DFT results

The neutral point defect V_{Al} in Ba2CaPt7Al2 in R-3m (48 atoms per supercell) was studied in HSE06, where its density of states within about 0.4 eV of the Fermi level equals 0.303 states/eV per atom.

The neutral point defect V_{Sb} (site 2 of 7) in ordered In0.625Al0.375P0.125Sb0.875 in Pm (32-atom simulation cell, with respect to the elemental phases) was studied in PBEsol, where its formation energy equals 2.30 eV.

Within LDA, the neutral point defect Cr_{As} in BaCuCrAs2 in I-4m2 (25 atoms per supercell) is found to have a density of states within about 0.4 eV of the Fermi level of 0.577 states/eV per atom, a spin polarisation near the Fermi level of 45.47 %, a net spin moment of the cell of 19.74 μB and a largest spin moment on one atom of 4.154 μB.

F substituting for S (site 7 of 7) in W3ReS7Se in P3m1 (1 in 21) was studied in rev-vdW-DF2, where its density of states within about 0.4 eV of the Fermi level equals 0.308 states/eV per atom.

Within r²SCAN, Pt3Ni(1 0 0) surface in I4/mmm (d_slab = 5.7 Å) is found to have a density of states within about 0.2 eV of the Fermi level of 1.144 states/eV per atom, a spin polarisation near the Fermi level of -36.83 % and a largest spin moment on one atom of 1.059 μB.

Cs3MnCl5 in I4/mcm was studied in HSE06, where its computed widest gap near the Fermi level equals 5.554 eV, its computed gap between filled and empty levels equals 5.554 eV and its largest spin moment on one atom equals 4.452 μB.

The point defect Bi_{Sb} (site 1 of 2) in In7P2As2Sb3 in I-4m2 (substitution level 1/6) was studied in r2SCAN+SOC, where its computed gap between filled and empty levels equals 0.000 eV.

The point defect S_{Cl} in CsO3Cl in R3m (substitution level 1/7) was studied in PBEsol, where its computed widest gap near the Fermi level equals 3.339 eV and its computed gap between filled and empty levels equals 1.119 eV.

Within LDA, the point defect Mn_{Si} in 1T-SiTe2 (substitution level 1/9) (remark: doubtful) is found to have a density of states within about 0.4 eV of the Fermi level of 0.404 states/eV per atom and a net spin moment of the cell of 2.443 μB.

Within HISS, L12 TaRh3 is found to have a density of states within about 0.2 eV of the Fermi level of 0.303 states/eV per atom and a mean Fermi velocity of 7.304 10⁵ m/s.

Within r²SCAN, Ge substituting for Ga in Nb4InGaB2 in P-6m2 (1 in 4) is found to have a substitution energy of -0.18 eV.

Within evGW0@r2SCAN, wolframite-type MgMoO4 is found to have a computed widest gap near the Fermi level of 4.570 eV and a computed gap between filled and empty levels of 4.570 eV. Experimentally, MgMoO4 (C2/m) has a band gap of 4.97 eV (single crystal, optical absorption edge).

Within HSEsol, AgCrO3F in C2/m is found to have a computed band gap of 3.23 eV.

Within PBEsol, the neutral point defect V_{N} (next to 2 Ga and 2 Zn) in ZnGa2SnN4 in Pmm2 (32-atom simulation cell, with respect to the elemental phases) is found to have a formation energy of 2.21 eV.

The neutral point defect Si_{Sn} in SnGeSi in P-3m1 (24 atoms per supercell) was studied in PBEsol, where its density of states within about 0.4 eV of the Fermi level equals 0.229 states/eV per atom.

MoInO4(0 1 0) surface in Cmmm (d_slab = 10.2 Å) was studied in HSE06, where its magnetic moment equals 0.17 μB/atom.

Within HSE06, RuTlTeO6(11-20) surface in P312 (d_slab = 10.5 Å) is found to have a work function of 6.15 eV.

The point defect Co_{Pt} (site 1 of 3) in Zr3Pt4 in R-3 (substitution level 1/16) was studied in TM, where its density of states within about 0.4 eV of the Fermi level equals 0.673 states/eV per atom.

Within N12, NiCu2Al in R3m (remark: doubtful: it includes the strain energy of another functional's geometry) is found to have a formation energy of -0.11 eV/atom.

HfSiO4 in I41/amd was studied in sX-LDA, where its computed widest gap near the Fermi level equals 6.905 eV and its computed gap between filled and empty levels equals 6.905 eV. In experiments on HfSiO4 (amorphous), the band gap is 6.0 eV.

BaAg3Sn(1 0 0) surface in I4mm (d_slab = 7.4 Å) was studied in r²SCAN, where its mean distance to the nearest neighbour equals 2.880 Å, its distance between the film's outermost nuclei equals 5.317 Å and its shortest distance between two atoms equals 2.693 Å.

A (0001) thin film of CaY3 (t_film ≈ 11 Å, surface ∥ parent {0001}_hex, Mg replacing the outermost Ca) was studied in LDA+SOC, where its work function equals 3.39 eV.

The (11-20) surface of RbBiF6 in R-3 (3.9 Å film) was studied in r²SCAN, where its ionization potential equals 10.07 eV.

The neutral point defect V_{Te} (site 2 of 2) in La8SbP3Te4 in R-3m (32-atom simulation cell, with respect to the elemental phases) was studied in PBEsol, where its formation energy equals 4.06 eV.

Within PBEsol, Cd2HgO3(10-10) surface in R-3m (d_slab = 3.9 Å) is found to have a density of states within about 0.2 eV of the Fermi level of 0.371 states/eV per atom.

Within PBEsol, the neutral point defect V_{Eu} in EuRhSi3 in I4mm (25-atom simulation cell, with respect to the elemental phases) is found to have a formation energy of 4.48 eV.

Within r²SCAN, the (110) surface of La2Ni3 in Cmce (4.4 Å film) (remark: doubtful: it includes the strain energy of another functional's geometry) is found to have a surface energy of 0.83 J/m2.

Within MACE-MPA-0 (machine-learned potential), the neutral point defect Fe_{Ti} in Ti3FeAl3Si2 in P31m (27-atom simulation cell, with respect to the elemental phases) is found to have a formation energy of 1.88 eV.

Within SevenNet-l3i5 (machine-learned potential), MgRuNiAl in F-43m (remark: without LO-TO splitting) is found to have a highest zone-center phonon of 299 cm-1.

Within AM05, Y5NiAu4 in P4/mmm (remark: doubtful: it includes the strain energy of another functional's geometry) is found to have a formation energy of -0.71 eV/atom.

Within PBEsol, the neutral point defect V_{In} in Zr3Co2In3 in P31m (24 atoms per supercell) is found to have a density of states within about 0.4 eV of the Fermi level of 0.673 states/eV per atom.

Within LDA, the neutral point defect Pt_{Zr} in Zr2V3Pt in P6_3/mmc (36-atom simulation cell, with respect to the elemental phases) (remark: doubtful: it includes the strain energy of another functional's geometry) is found to have a formation energy of 0.38 eV.